When YLaBr3Cl3 (space group P-6) (+2.25% biaxial strain in the (0001) plane) is calculated with HSE06@PBE, the calculated band gap is 5.5 eV. We ran vdW-DF-cx on Pd4HfTe5Se5 (space group P3m1) and found that its calculated band gap is 0.0 eV. When AlB2N3 (space group Cmc21) (at 4 GPa) is calculated with HSE06@PBE, the calculated band gap is 5.8 eV. When GeSi5 (space group P3m1) is calculated with PBE0, the calculated band gap is 1.8 eV. When In2SeS (space group Pmn21) is calculated with PBE, the calculated band gap is 1.2 eV. As measured, SrTiO3 (cubic perovskite, Pm-3m) has a band gap of 3.1 eV. When SrTiO3 (space group P4mm) is calculated with GW (G₀W₀@PBEsol), the calculated band gap is 3.5 eV. We ran LDA on InTlAsCl (space group Fmmm) and found that its calculated band gap is 0.0 eV. In experiments on Sn (Fd-3m) at ambient pressure, the band gap is 0 eV (at an unstated temperature). We ran r²SCAN+D3(BJ) on α-Sn (at 0.5 GPa) and found that its calculated band gap is 0.0 eV. When NbTaO5 (space group Pmc21) is calculated with r²SCAN, the calculated band gap is 3.2 eV. We ran PBE on PbZrBa2O6 (space group P4/mmm) (on the lattice of Ba2TiPbO6) and found that its calculated band gap is 1.0 eV. We ran HSE06 on Y4O3S3 (space group P2/m) and found that its calculated band gap is 1.7 eV. When Mg2Pb (space group Fm-3m) (at 1.5 GPa) is calculated with HSE06+D3(BJ), the calculated band gap is 0.3 eV. When MgZn2O3 (alloy, P63mc) is measured, the band gap is 3.99 eV (film, optical transmission). When MgZn2O3 (space group Imm2) (at 15 GPa) is calculated with HSE06@PBE, the calculated band gap is 3.6 eV. When a sheet of GeSb2Te4 (+4% uniaxial strain along a shortest lattice vector, other dimensions held) is calculated with PBE (remark: doubtful: the gap is so narrow that the bands may be crossed or inverted), the calculated band gap is 0.1 eV. When TiRe7 (space group P2/m) is calculated with PBE, the calculated band gap is 0.0 eV. We ran GW (G₀W₀@PBE) on SnPbSTe (space group Pmn21) and found that its calculated band gap is 0.4 eV. When HfZr2Nb2N5 (space group Cm) (-3% uniaxial strain along [010]) is calculated with PBEsol, the calculated band gap is 0.0 eV. When NbTa3N4O4 (space group Cm) (+1% biaxial strain in the (001) plane) is calculated with HSE06@PBE, the calculated band gap is 3.4 eV. In the lab, SnCs2Br2I4 (alloy, Fm-3m) shows a band gap of 1.4 eV (film, from diffuse reflectance spectra). We ran LAK on SnCs2Br2I4 (space group Imm2) (+1.6% uniaxial strain along [001]) and found that its calculated band gap is 0.9 eV. When Cd2SnSeTe2 (space group P3m1) (on the lattice of SnGe2SeTe2) is calculated with rev-vdW-DF2, the calculated band gap is 0.0 eV. Measurements on Sb2Te3 (tetradymite, R-3m) at ambient pressure find a band gap of 0.3 eV (298 K). When Sb2Te3 (space group R-3m) (at 4.5 GPa) is calculated with r²SCAN+rVV10, the calculated band gap is 0.0 eV. We ran HSE06@PBE on Cs2HfS3 (space group P21/m) (-1.5% uniaxial strain along [001]) and found that its calculated band gap is 2.5 eV. We ran RPBE+D3 on AlInSb2 (space group P-4m2) (-2.25% biaxial strain in the (001) plane) and found that its calculated band gap is 0.5 eV. When WNbS3Te (space group P3m1) is calculated with LDA (VWN), the calculated band gap is 0.0 eV. As measured, unstrained ZnS (sphalerite, F-43m) has a band gap of 3.54 eV (298 K). When ZnS (space group P3m1) (-3.6% uniaxial strain along [0001], other dimensions held) is calculated with PBE, the calculated band gap is 2.3 eV. We ran r²SCAN on GaYN2 (space group Pmc21) (on the lattice of InGaN2) and found that its calculated band gap is 2.1 eV. We ran PBE on InAgPCl (space group P-6m2) and found that its calculated band gap is 0.0 eV. When GaB3N2As2 (space group Pmm2) is calculated with GLLB-SC, the calculated band gap is 0.5 eV. We ran r²SCAN on Sn2Si3Ge5 (space group R3m) (+2.25% shear strain between [010] and [001]) and found that its calculated band gap is 0.0 eV. When NiPt3Si4 (space group Pm) (-2% biaxial strain in the (001) plane) is calculated with revPBE, the calculated band gap is 0.0 eV. When unstrained GaAs0.5Sb0.5 (alloy, F-43m) is measured, the band gap is 0.81 eV. We ran PBEsol on CuAu-ordered Ga2SbAs (-1.6% biaxial strain in the (100) plane) and found that its calculated band gap is 0.0 eV. When In5PSb4 (space group R3m) is calculated with PBE+D3(BJ), the calculated band gap is 0.0 eV.